First-principles data

| Formula | Space group | Case | Functional | Cell volume per atom [Å³/atom] | experimental value |
|---|---|---|---|---|---|
| monoclinic BiKO$_2$ | C2/c, monoclinic | - | DFT-HSE06 | 19.7 | volume = 18.92 Å³/atom (diffraction) |
| hexagonal Ni$_3$Ge$_2$Sb | P6/mmm, hexagonal | - | DFT (LDA) | 14.3 | - |
| Pb2BeSi2O7 | C2/c | - | DFT-r2SCAN | 12.8 | - |
| trigonal ReBi$_3$SrNa$_2$O$_{13}$ | P$\bar{3}$, trigonal | - | vdW-DF-cx | 15.5 | - |
| rhombohedral Ga$_2$Ca$_3$As$_2$S$_2$ | R$\bar{3}$m, rhombohedral | - | DFT-r2SCAN | 23.0 | - |
| orthorhombic ZnMg$_2$Te$_3$O$_{12}$ | Pbcn, orthorhombic | - | DFT-HSE06 | 11.4 | - |
| monoclinic InLi$_3$SiTeSe$_4$ | P2$_1$, monoclinic | - | DFT-r2SCAN | 25.8 | - |
| PrRhS3 | Cmcm | - | DFT-r2SCAN | 19.2 | - |
| KNaCuSi4O10 | P-1 | - | DFT-r2SCAN | 13.4 | volume = 13.42 Å³/atom (diffraction) |
| tetragonal AlRe$_4$WTa$_2$ | I4/mmm, tetragonal | - | DFT-r2SCAN | 15.5 | - |
| MgPt2Si | P63/mmc | - | DFT-r2SCAN | 15.9 | - |
| tetragonal AlRu$_{12}$Zr$_3$C$_4$ | P4/mmm, tetragonal | - | DFT-HSE06 | 13.1 | - |
| trigonal Au$_{11}$PdZr$_{33}$C$_{30}$ | P$\bar{3}$, trigonal | - | DFT-r2SCAN | 14.2 | - |
| tetragonal Ac$_5$BaSb$_2$TeS$_3$ | P4/mmm, tetragonal | no spin | r2SCAN+rVV10 | 34.0 | - |
| tetragonal Ag$_8$As | I4/mmm, tetragonal | - | DFT-r2SCAN | 17.5 | - |
| monoclinic TaSr$_2$Na$_3$O$_6$ | C2/m, monoclinic | - | DFT-r2SCAN | 14.3 | - |
| rhombohedral Au$_2$Ti$_3$C$_2$ | R$\bar{3}$m, rhombohedral | - | DFT-r2SCAN | 13.4 | - |
| rock-salt cadmium(II) selenide | - | - | r2SCAN+rVV10 | 22.6 | CdSe (P63mc): volume = 28.05 Å³/atom (diffraction) |
| tetragonal BeBaO$_2$ | I$\bar{4}$2d, tetragonal | - | DFT-r2SCAN | 12.6 | - |
| berlinite (aluminium orthophosphate) | - | - | r2SCAN+rVV10 | 12.5 | volume = 12.89 Å³/atom (diffraction) |
| orthorhombic SnO$_5$S | Pnma, orthorhombic | - | DFT-HSE06 | 13.2 | - |
| tetragonal ScLu$_4$Gd$_3$H$_8$O$_8$ | P$\bar{4}$, tetragonal | - | DFT-r2SCAN | 11.7 | - |
| rhombohedral Sn$_2$TaTi$_2$C$_2$ | R$\bar{3}$m, rhombohedral | - | DFT-r2SCAN | 15.1 | - |
| Ca9W2O9 | P4/nmm | - | DFT-r2SCAN | 14.0 | - |